Hf3Si3N8 in No. 5 / SevenNet-0 (machine-learned potential) (remark: without LO-TO splitting) / maximum zone-center phonon frequency (no LO-TO splitting): 905 cm-1
ordered Ga0.5In0.5Sb in No. 8 / PET-MAD-S 1.6 (machine-learned potential) (remark: without LO-TO splitting) / maximum zone-center phonon frequency (no LO-TO splitting): 146 cm-1
Ti3NbN4 in No. 221 / GGA-PBEsol (remark: without LO-TO splitting) / maximum zone-center phonon frequency (no LO-TO splitting): 583 cm-1
Ca2GaTaO6 in No. 87 / SevenNet-l3i5+D3(BJ) (machine-learned potential) (remark: without LO-TO splitting) / maximum zone-center phonon frequency (no LO-TO splitting): 836 cm-1
ZrVN2 in P4/mmm / SevenNet-0 (machine-learned potential) (remark: without LO-TO splitting) / maximum zone-center phonon frequency (no LO-TO splitting): 462 cm-1
Mg2PI in No. 160 / vdW-DF-cx (remark: without LO-TO splitting) / maximum zone-center phonon frequency (no LO-TO splitting): 396 cm-1
Sn2AsBr in Amm2 / rVV10 (remark: without LO-TO splitting) / maximum zone-center phonon frequency (no LO-TO splitting): 182 cm-1
ordered W0.5Mo0.5Se2 in No. 59 / PBE+D3(BJ) (remark: without LO-TO splitting) / maximum zone-center phonon frequency (no LO-TO splitting): 339 cm-1
LaZn2SnAs in No. 129 / PET-OMat-S (machine-learned potential) (remark: without LO-TO splitting) / maximum zone-center phonon frequency (no LO-TO splitting): 201 cm-1
TiWCo6 in No. 123 / EAM (force field) (remark: without LO-TO splitting) / maximum zone-center phonon frequency (no LO-TO splitting): 318 cm-1
PtNiCu2 in No. 12, at a pressure of 1.5 GPa / PET-OMat-S (machine-learned potential) (remark: without LO-TO splitting) / maximum zone-center phonon frequency (no LO-TO splitting): 257 cm-1
Al2NP in No. 160, under uniaxial strain of +0.5% in the [1-100] direction / PET-OMAD-S (machine-learned potential) (remark: without LO-TO splitting) / maximum zone-center phonon frequency (no LO-TO splitting): 645 cm-1
NaGe2 in No. 164 / PBE+D3(BJ) (remark: without LO-TO splitting) / maximum zone-center phonon frequency (no LO-TO splitting): 251 cm-1
Zr3Si3N8 in No. 146 / MACE-MPA-0 (machine-learned potential) (remark: without LO-TO splitting) / maximum zone-center phonon frequency (no LO-TO splitting): 696 cm-1
ordered InAl0.5Ga0.5O3 in No. 146, under biaxial strain of -1% in the (0001) plane / GGA-PBE (remark: without LO-TO splitting) / maximum zone-center phonon frequency (no LO-TO splitting): 643 cm-1
NiAl2 in No. 164, under biaxial strain of +1.5% in the (0001) plane / GGA-PBEsol (remark: without LO-TO splitting) / maximum zone-center phonon frequency (no LO-TO splitting): 355 cm-1
GePb3C3Sn in No. 6 / PET-MAD-S 1.6 (machine-learned potential) (remark: without LO-TO splitting) / maximum zone-center phonon frequency (no LO-TO splitting): 494 cm-1
Ti3Ta3Al2C4 in No. 156 / MACE-MPA-0 (machine-learned potential) (remark: without LO-TO splitting) / maximum zone-center phonon frequency (no LO-TO splitting): 650 cm-1
NbTiC in P3m1 / SevenNet-l3i5 (machine-learned potential) (remark: without LO-TO splitting) / maximum zone-center phonon frequency (no LO-TO splitting): 577 cm-1
In2O2Te in No. 139 / GGA-PBE (remark: without LO-TO splitting) / maximum zone-center phonon frequency (no LO-TO splitting): 517 cm-1
CuPt-ordered GaP0.5As0.5 in No. 160, under uniaxial strain of +1% in the [11-20] direction / GGA-PBE (remark: without LO-TO splitting) / maximum zone-center phonon frequency (no LO-TO splitting): 337 cm-1
ordered HgS0.5Se0.5 in No. 8 / Stillinger-Weber (force field) (remark: without LO-TO splitting) / maximum zone-center phonon frequency (no LO-TO splitting): 338 cm-1
hcp Fe in No. 194, under uniaxial strain of +1.5% in the [11-20] direction / EAM (force field) (remark: without LO-TO splitting) / maximum zone-center phonon frequency (no LO-TO splitting): 261 cm-1
α-NiS in P63/mmc, +1.2% biaxial strain in the (0001) plane / GGA-PBE (remark: without LO-TO splitting) / maximum zone-center phonon frequency (no LO-TO splitting): 269 cm-1; vs measured: unstrained NiS (R3m): highest zone-centre phonon 370 cm⁻¹ (Raman)